Calculated properties

TiHf₂NbO₈ (Pmmm), -1.2% (100) biaxial strain / DFT (PBEsol) / mean atomic volume: 12 Å^3/atom
wurtzite gallium arsenide, +0.75% axial strain in the [0001] direction / DFT (PBEsol) / mean atomic volume: 23 Å^3/atom; vs expt.: unstrained GaAs (F-43m): volume = 22.59 Å³/atom (diffraction)
Rb₃PtO₂ (P4₂/mnm) / DFT (PBE) / mean atomic volume: 26 Å^3/atom
NiPt (R3̄m) / EAM (force field) / mean atomic volume: 13 Å^3/atom
cubic BAs (F-43m) / SevenNet-0 (machine-learned potential) / mean atomic volume: 14 Å^3/atom; vs expt.: volume = 13.63 Å³/atom (diffraction)
Ba3WV2O9 (P63/mmc) / PBE+U / mean atomic volume: 14 Å^3/atom
ordered Si₀.₅Ge₀.₅ (P6₃/mmc) / PET-OMat-S (machine-learned potential) / mean atomic volume: 18 Å^3/atom
Li₂ZnTiH₈ (P1̄), -1.5% axial strain in the [001] direction / DFT (PBEsol) / mean atomic volume: 8 Å^3/atom
In₂Al₂PBi₃ (Pmm2), +2.4% (010) biaxial strain / DFT (PBEsol) / mean atomic volume: 32 Å^3/atom
SrCaTiO₄ (I4mm), -2% (001) biaxial strain / rigid-ion Morse (force field) / mean atomic volume: 13 Å^3/atom
γ-silicon nitride / DFT (LDA) / mean atomic volume: 8 Å^3/atom; vs expt.: Si3N4 (P63/m): volume = 10.42 Å³/atom (diffraction)
ordered Zr₀.₅Ti₀.₅O₂ (Pmn2₁), +1% (001) biaxial strain / DFT (PBE) / mean atomic volume: 19 Å^3/atom
Pt₇NiGeSi₇ (Pm) / PET-OMat-S (machine-learned potential) / mean atomic volume: 15 Å^3/atom
InAlPSb (R3m), +3% (0001) biaxial strain / DFT (PBE) / mean atomic volume: 29 Å^3/atom
ordered Si₀.₅Sn₀.₅ (Pmm2) / PET-MAD-S 1.6 (machine-learned potential) / mean atomic volume: 27 Å^3/atom
ordered In₀.₅Al₀.₅P (P4̄m2), +2.4% axial strain in the [001] direction / PET-OMat-S+D3(BJ) (machine-learned potential) / mean atomic volume: 23 Å^3/atom
ordered Hf₀.₇₅Zr₀.₂₅O₂ (P4̄m2) / DFT (PBEsol) / mean atomic volume: 11 Å^3/atom
Li₂MnCoAs₂ (P4̄m2), -0.8% axial strain in the [100] direction / MACE-MPA-0 (machine-learned potential) / mean atomic volume: 15 Å^3/atom
Mo2SeS3 (P3m1) / rev-vdW-DF2 / mean atomic volume: 18 Å^3/atom
orthorhombic bismuth chromite / PBE+U / mean atomic volume: 12 Å^3/atom; vs expt.: BiCrO3 (C2/c): volume = 11.77 Å³/atom (80 K, diffraction)
ordered PbS₀.₄Se₀.₆ (R3̄m) / DFT (PBE) / mean atomic volume: 29 Å^3/atom
GaB₅N₅P (P3m1), +1.2% (0001) biaxial strain / GFN1-xTB (tight binding) (remark: doubtful: it relaxed to a cell whose proportions differ from the given one's by over 8%) / mean atomic volume: 8 Å^3/atom
Cd₆SSe₅ (C2/m) / PW91 / mean atomic volume: 23 Å^3/atom
In6SbAs2P3 (P31m), -2% biaxial strain in the (0001) plane / DFT (PBE) / mean atomic volume: 28 Å^3/atom
alpha-cesium antimony chloride (P321), at 8 GPa / DFT (PBEsol) / mean atomic volume: 25 Å^3/atom; vs expt.: Cs3Sb2Cl9 (P321) at ambient pressure: volume = 33.68 Å³/atom (diffraction)
CaGa₂P₂ (P6₃/mmc), at 2 GPa / DFT (PBE) / mean atomic volume: 21 Å^3/atom
Fe₃Co₂Ni (Cmmm) / DFT (PBE) / mean atomic volume: 11 Å^3/atom
ordered Ge₀.₂₅Si₀.₇₅O₂ (C2), +1.5% (001) biaxial strain / rigid-ion Morse (force field) / mean atomic volume: 15 Å^3/atom
SnMgSe₂ (R3̄m) / DFT (PBEsol) / mean atomic volume: 24 Å^3/atom
Cs2RbI3 (I4/mmm), +3% uniaxial strain along [001] / DFT (PBE) / mean atomic volume: 61 Å^3/atom
Sr₂HfTiO₆ (Amm2) / DFT (PBEsol) / mean atomic volume: 13 Å^3/atom
CaCoO₂ (P4/mmm) / MACE-MPA-0 (machine-learned potential) / mean atomic volume: 12 Å^3/atom